First-principles data

crystal, symmetry, system, method, remark, top zone-centre optical mode [1/cm], lab value
NiAl2, P-3m1, uniaxially strained by -1.6% along [0001], rev-vdW-DF2, without LO-TO splitting, 363, -
ScSbSeTe2, Imm2, -, PET-OMat-S (machine-learned potential), without LO-TO splitting, 218, -
disodium carbonate, C2/m, (001)-plane biaxial strain: +1.2%, DFT-PBE, without LO-TO splitting, 1396, "Na2CO3 (C2/m): highest zone-centre phonon = 1425 cm⁻¹ (film, 80 K, infrared absorption)"
1T-Li2MnO2, -, uniaxially strained by +0.5% along [0001], rigid-ion Morse (force field), without LO-TO splitting, 629, -
Cd2SeTe, P-4m2, (001)-plane biaxial strain: -1.6%, DFT-PBEsol, without LO-TO splitting, 170, -
wurtzite carborundum, -, uniaxially strained by -0.5% along [0001], DFT-PBEsol, without LO-TO splitting, 833, "unstrained SiC (3-layer polytype, F-43m): highest zone-centre phonon = 795 cm⁻¹ (Raman)"
Pb2SSe, P3m1, -, PET-OMAD-S (machine-learned potential), without LO-TO splitting, 162, -
GeHfO4, P21/m, -, SevenNet-0 (machine-learned potential), without LO-TO splitting, 993, -
B1 barium monoselenide, -, uniaxially strained by +2.4% along [111], DFT-PBEsol, without LO-TO splitting, 106, unstrained BaSe (Fm-3m): highest zone-centre phonon = 100 cm⁻¹ (infrared reflection TO mode)
MnAuSb, F-43m, using the MnPtSb cell parameters, DFT-PBEsol, without LO-TO splitting, 182, -
rock-salt silver monochloride, Fm-3m, -, DFT-PBEsol, doubtful; without LO-TO splitting, 103, "highest zone-centre phonon = 119 cm⁻¹ (25 K, far-infrared reflection)"
sphalerite zinc telluride, -, (001)-plane biaxial strain: +2%, DFT-PBE, without LO-TO splitting, 163, "unstrained ZnTe (zinc blende, F-43m): highest zone-centre phonon = 177 cm⁻¹ (single crystal, 300 K, off-resonance Raman)"
TiSiO4, Cmmm, -0.5% biaxial strain in the (001) plane, DFT-PBE, without LO-TO splitting, 837, -
YNbO4, P-4m2, -, AM05, without LO-TO splitting, 644, "YNbO4 (M fergusonite (monoclinic), C2/c): highest zone-centre phonon = 832 cm⁻¹ (Raman-active modes only, Raman spectroscopy)"
α-quartz SiO2, P3121, -1.5% biaxial strain in the (0001) plane, vdW-DF-cx, without LO-TO splitting, 1090, "unstrained SiO2 (P3221): highest zone-centre phonon = 1157 cm⁻¹ (1.5 K, infrared reflectivity fit)"
Na3ClI2, P-3m1, (0001)-plane biaxial strain: -1.5%, DFT-PBE, without LO-TO splitting, 194, -
Ga2NP, P3m1, using the Al2NP cell parameters, PET-MAD-S 1.6 (machine-learned potential), without LO-TO splitting, 605, -
ScGaAl2N4, Pm, (010)-plane biaxial strain: +3%, DFT-r2SCAN, without LO-TO splitting, 706, -
MgScInC, P-6m2, -, SevenNet-l3i5 (machine-learned potential), without LO-TO splitting, 489, -
trilithium arsenide, I4/mmm, using the Li3Sb cell parameters, DFT-PBEsol, without LO-TO splitting, 309, -
WSTe, -, "sheet, +0.5% biaxial strain in its plane", PET-MAD-S 1.6+D3(BJ) (machine-learned potential), without LO-TO splitting, 379, -
Li2NbOsN6, R-3, -, MACE-MPA-0 (machine-learned potential), without LO-TO splitting, 814, -
CdZnSe2, R3m, (0001)-plane biaxial strain: +3%, SevenNet-l3i5 (machine-learned potential), without LO-TO splitting, 193, -
AlGaP2, P-4m2, "-2.25% uniaxial deformation along [110], cell otherwise fixed", DFT (LDA), without LO-TO splitting, 461, -
L12 TaRh3, -, -, DFT-PBE, without LO-TO splitting, 219, -
ZrS2, -, "sheet, -1.5% uniaxial strain along a shortest lattice vector", DFT (LDA), without LO-TO splitting, 350, -
RuB2, Pmmn, -0.8% uniaxial strain along [100], DFT-PBEsol, without LO-TO splitting, 843, -
Mg4PTe2Br, Pmm2, -, PET-MAD-S 1.6 (machine-learned potential), without LO-TO splitting, 396, -
PbCd2SeTe2, Imm2, -, SevenNet-0 (machine-learned potential), without LO-TO splitting, 144, -
Cs4TlF5, C2/m, -, DFT-PBEsol, without LO-TO splitting, 225, -
In4PAs3, P3m1, -, DFT-PBE, without LO-TO splitting, 297, -
NaTaSO2, P4/mmm, -, DFT (LDA), without LO-TO splitting, 535, -